Calculated properties

Task: estimate the DFT (PBEsol) result for NaBeAs (P63/mmc, No. 194).
Answer: mean atomic volume 18.5 Å^3/atom
In the lab, it shows a volume of 18.85 Å³/atom (diffraction).

Q: What does PET-OMat-S (machine-learned potential) give for AlNiPt2 (P4/mmm, No. 123)?
A: The mean atomic volume is 13.8 Å^3/atom.

Task: estimate the r2SCAN meta-GGA result for Cu2ZnSnS2Se2 (C2, No. 5).
Answer: mean atomic volume 21.4 Å^3/atom

Q: What does BLYP give for K3In2Br5 (I4/mmm, No. 139)?
A: The conduction-band effective mass is 0.40 m_e.

Q: What does DFT-LDA give for H5NCl2 (Imm2, No. 44)?
A: The mean atomic volume is 12.4 Å^3/atom.

Q: What does mBEEF give for Fr5HBr4 (I4/m, No. 87)?
A: The mean atomic volume is 50.7 Å^3/atom.

Q: What does r2SCAN meta-GGA give for Sr2Pb (Fm-3m, No. 225)?
A: The mean atomic volume is 43.7 Å^3/atom.
Experiment gives Sr2Pb (Pnma) a volume of 38.47 Å³/atom (diffraction).

Task: estimate the SCAN+rVV10 result for Ba3Sc2O6 (I4/mmm, No. 139) (remark: doubtful: it includes the strain energy of another functional's geometry).
Answer: E_f -3.45 eV atom⁻¹

Task: estimate the HSE06 hybrid DFT result for BaPdZn2Si (I4mm).
Answer: mean atomic volume 21.0 Å^3/atom

Q: What does r2SCAN meta-GGA give for bismuth niobate (BiNbO4) (C2/c, No. 15) (under biaxial strain of -2% in the (001) plane)?
A: The frequency of the lowest Γ-point optical mode (negative values denote imaginary frequencies) is 79.43 1/cm.

Task: estimate the HSE06 hybrid DFT result for Ti4RhPd (P4/mmm).
Answer: DOS within ~0.2 eV of E_F 0.452 states/eV per atom

Task: estimate the HSE06 hybrid DFT result for Mg6CdO7 (I4/mmm, No. 139) (lattice parameters set to Mg6ZnO7 values).
Answer: calculated E_g (direct) 5.234 eV

Q: What does r2SCAN meta-GGA give for double perovskite cesium sodium indium chloride?
A: The direction-averaged optical dielectric constant is 2.757, the directionally averaged long-wavelength refractive index is 1.661 and the Δn (n_e − n_o) is 0.000.

Q: What does WC give for Ti2Ni2GeSi (R3m)?
A: The E_f is -0.76 eV atom⁻¹.

Task: estimate the MACE-MPA-0 (machine-learned potential) result for La6Sb3Se2S (C2/m, No. 12).
Answer: E_f -1.64 eV atom⁻¹

Task: estimate the r2SCAN meta-GGA result for SrCaPb2O6 (Pmc21, No. 26) (lattice parameters set to SrCaTi2O6 values).
Answer: mean nearest-neighbour distance 2.083 Å and average of the 6 shortest interatomic distances from the Pb site 2.057 Å